Calculated properties

| crystal | symmetry | system | theory | remark | result | expt. |
|---|---|---|---|---|---|---|
| rock-salt NaCl | Fm3̄m, no. 225 | - | r²SCAN | - | average volume per atom 22.1 Å^3/atom | volume = 22.42 Å³/atom (295 K, diffraction) |
| B2 CuZr | - | - | revPBE | - | magnetic moment 0.00 μB per atom | - |
| MgZnO2 | P3m1 | - | r²SCAN | without LO-TO splitting | highest optical phonon frequency at Γ 542 cm⁻¹ | - |
| O6 Pb1 Sn1 Sr1 Ti1 | P4₂/mmc, no. 131 | - | MACE-MPA-0 (machine-learned potential) | - | Voigt–Reuss–Hill shear modulus 86.94 GPa; isotropic Young's modulus in the Voigt–Reuss–Hill (VRH) scheme 219.9 GPa; max. Γ phonon freq. (computed cell) 770.0 cm⁻¹; ΔE vs. F4̄3m order 10.45 meV per atom; Poisson's ratio ν_H in the Hill approximation 0.265; speed of sound (longitudinal, polycrystalline) 6.205 km s⁻¹ | - |
| BiSbTe3 | P21/m | - | optB88-vdW | - | average volume per atom 35.9 Å^3/atom | - |
| Hf2 Se6 Ti1 | P3̄m1, no. 164 | - | HSE | - | computed smallest direct gap 0.871 eV | - |
| La1 O3 Y1 | P3m1, no. 156 | at a pressure of 2.5 GPa | GW (G0W0 from PBE) | - | computed smallest direct gap 6.081 eV | - |
| ordered Ge₀.₅Si₀.₅C | P6₃mc, no. 186 | - | GGA-PBEsol | - | average volume per atom 11.2 Å^3/atom | - |
| Sr2Pb2O3S | Fmm2 | -0.8% biaxial strain in the (001) plane | HSE06@PBE | - | computed smallest direct gap 1.423 eV | - |
| Fe1 Ni1 | R3̄m, no. 166 | - | PET-OMat-S (machine-learned potential) | - | heat of formation 0.00 eV atom⁻¹ | - |
| Ga1 Ge2 Sb1 Te5 | P3m1, no. 156 | - | RPBE | - | density of states within about 0.2 eV of the Fermi energy 0.258 states/eV per atom | - |
| rock-salt SrO | - | - | GGA-PBE | - | average volume per atom 17.6 Å^3/atom | volume = 17.01 Å³/atom (diffraction) |